DFT results

When SiO2 (P2_13, No. 198) is calculated with HSE06@PBE, the theoretical Eg (direct) is 7.409 eV. Experimentally, SiO2 (P42/mnm) has an optical gap of 8.75 eV (single crystal, 290 K, optical absorption threshold).

When MgCd2PAs (P3m1, No. 156) (+2.4% [11-20] uniaxial strain) is calculated with PBEsol (remark: without LO-TO splitting), the highest optical phonon frequency at Γ is 218 cm⁻¹.

We ran PBEsol+U on CrRuO3 (R3c, No. 161) (remark: not the ground state) and found that its cell volume per atom is 10 Å³ per atom.

We ran PBE on SrMnSO2 (P4/mmm, No. 123) (remark: not the ground state) and found that its density of states within about 0.2 eV of the Fermi energy is 0.536 states/eV per atom, its spin polarization near EF is 50.38 % and its largest local spin magnetic moment μ_spin is 3.004 μ_B.

We ran PBE on an isolated sheet of BaPbSn2F8 (in-plane strain: +1.5%, biaxial) and found that its valence band maximum below the vacuum level is 6.0 eV.

When ScBi2SbTe6 (R3m, No. 160) (ε_biax = -1.2% in the (0001) plane) is calculated with PBE+D3(BJ), the cell length c is 61.29 Å, the mass density is 7.126 g cm⁻³, the mean NN distance is 2.999 Å, the minimum distance from Sb to its nearest neighbors is 2.972 Å, the longest Sb bond length in the first coordination shell is 3.168 Å and the out-of-plane strain normal to (0001) is 1.127 %.

When Mg2SnGeO6 (Cm, No. 8) (ε_biax = -1.6% in the (100) plane) is calculated with rigid-ion Morse (force field), the cell volume per atom is 12 Å³ per atom.

We ran HSE06 on ScLuF6 (P2/m, No. 10) and found that its theoretical Eg (direct) is 8.054 eV.

We ran PBEsol on W4N3 (I4/mmm) and found that its density of states within about 0.2 eV of the Fermi energy is 0.677 states/eV per atom.

When SnBr4 (P-43m) is calculated with rev-vdW-DF2, the cell volume per atom is 36 Å³ per atom. In the lab, SnBr4 (P21/c) shows a volume of 38.96 Å³/atom (diffraction).

We ran PBEsol on Ba2ZrSnO6 (P4/mmm, No. 123) and found that its cell volume per atom is 14 Å³ per atom.

We ran revPBE on Hf3SnO8 (P-43m, No. 215) (remark: doubtful) and found that its orientationally averaged effective hole mass (harmonic average) is 1.633 mₑ.

When Sc2In2GaN5 (R3m, No. 160) (ε_biax = -1% in the (0001) plane) is calculated with MACE-MPA-0 (machine-learned potential), the ΔE vs. the undeformed cell is 3.065 meV atom⁻¹ and the half-trace of the in-plane stress tensor (compression negative) is -4.263 GPa.

We ran PBEsol on Sr2HfTiO6 (I4/m, No. 87) (ε_biax = +3% in the (110) plane) and found that its cell volume per atom is 13 Å³ per atom.

When TaNi3 (Pmmn) (+1% uniaxial strain along [001]) is calculated with PBE, the longest Ta bond length in the first coordination shell is 2.661 Å and the mean lateral strain ε_lat is -0.305 %.

We ran PBE on AuInSn2 (P-3m1, No. 164) and found that its lowest Γ-point phonon frequency excluding acoustic modes (imaginary reported as negative) is 50.88 cm⁻¹.

When TiSiO4 (F-43m, No. 216) is calculated with WC, the cell volume per atom is 21 Å³ per atom.

When a sheet of LaYTe6 (+3% biaxial strain in its plane) is calculated with WC (remark: doubtful), the electron work function is 5.5 eV.

When tsumoite (BiTe) (ε_biax = +1.2% in the (0001) plane) is calculated with LDA, the theoretical E_gap is 0.0 eV.

When Sn4S3Se (Imm2, No. 44) (-2% [100] uniaxial strain) is calculated with rev-vdW-DF2, the cell volume per atom is 25 Å³ per atom.

When ScAlN2 (P3m1) is calculated with PBE (remark: without LO-TO splitting), the highest optical phonon frequency at Γ is 654 cm⁻¹.

When MnFePtNi (Pmmm, No. 47) (ε_biax = -0.8% in the (001) plane) is calculated with PBEsol, the net magnetic moment μ is 0.0 μB per atom.

When SrTi2SnS6 (P4/mmm) is calculated with PBEsol, the a-axis lattice constant is 4.697 Å, the cell length c is 9.396 Å, the mass density is 3.960 g cm⁻³, the mean NN distance is 2.539 Å, the minimum distance from Sn to its nearest neighbors is 3.288 Å and the longest Sn bond length in the first coordination shell is 3.321 Å.

When zinc-blende SiGe is calculated with GW (G0W0 from PBE), the theoretical Eg (direct) is 2.582 eV.

We ran SevenNet-l3i5 (machine-learned potential) on TaNb2WRu2 (P4mm, No. 99) and found that its lowest Γ-point phonon frequency excluding acoustic modes (imaginary reported as negative) is 28.39 cm⁻¹.

When Ag3CuSn4 (P-3m1, No. 164) is calculated with PET-OMat-S (machine-learned potential), the cell volume per atom is 23 Å³ per atom.

We ran PBEsol on AlGa3P4 (P-43m, No. 215) (ε_biax = -2.4% in the (001) plane) (remark: doubtful) and found that its static dielectric constant ε0 is 12.

When Ti2NbVSi4 (Pmmm, No. 47) (ε_biax = +3% in the (001) plane) is calculated with PBE, the a-axis lattice constant is 3.619 Å, the b-axis lattice constant is 4.530 Å, the cell length c is 7.315 Å, the mass density is 4.873 g cm⁻³, the mean NN distance is 2.554 Å and the minimum distance from Si to its nearest neighbors is 2.518 Å.

When KAlF4 (I-4m2) is calculated with PBEsol (remark: without LO-TO splitting), the highest optical phonon frequency at Γ is 776 cm⁻¹.

We ran SCAN on AlWMo (Imm2, No. 44) (at 8 gigapascals) and found that its density of states within about 0.2 eV of the Fermi energy is 0.570 states/eV per atom and its average Fermi velocity is 5.343 10⁵ m/s.

When Ba2SrTi3O9 (Cmm2, No. 35) (ε_biax = -3.6% in the (010) plane) is calculated with PBEsol, the half-trace of the in-plane stress tensor (compression negative) is -13.53 GPa.

We ran PBE+D3(BJ) on In4PAs3 (Pm) and found that its E_f is -0.2 eV atom⁻¹.